{"formula": "diamond-cubic Ge", "sg": "Fd-3m", "xc": "PBE0", "calculated smallest direct gap [eV]": 0.763}
{"formula": "orthorhombic Ga2AlP3", "sg": "Cmc21, orthorhombic", "case": "+1.6% biaxial strain parallel to (100)", "xc": "HSE06@PBE", "calculated smallest direct gap [eV]": 2.397}
{"formula": "cubic Ba2TiPbO6", "sg": "Fm-3m, cubic", "xc": "DFT (PBEsol)", "calculated smallest direct gap [eV]": 1.575}
{"formula": "trigonal Pb2MgS2Se", "sg": "P3m1, trigonal", "xc": "HSE06 hybrid DFT", "calculated smallest direct gap [eV]": 1.212}
{"formula": "orthorhombic BaSnHf2O6", "sg": "Amm2, orthorhombic", "case": "+1.5% uniaxial strain parallel to [100]", "xc": "PBE0@PBE", "calculated smallest direct gap [eV]": 5.187}
{"formula": "cubic La2Zr2O7", "sg": "Fd-3m, cubic", "xc": "SCAN", "calculated smallest direct gap [eV]": 4.489}
{"formula": "monoclinic Ga3AlO6", "sg": "Cm, monoclinic", "xc": "PBE0@PBE", "calculated smallest direct gap [eV]": 5.014, "expt.": "Al0.5Ga1.5O3 (alloy, monoclinic beta, C2/m): band gap = 5.15 eV (film, XPS energy loss onset)"}
{"formula": "trigonal In2YAlN4", "sg": "P3m1, trigonal", "xc": "PW91", "calculated smallest direct gap [eV]": 0.749}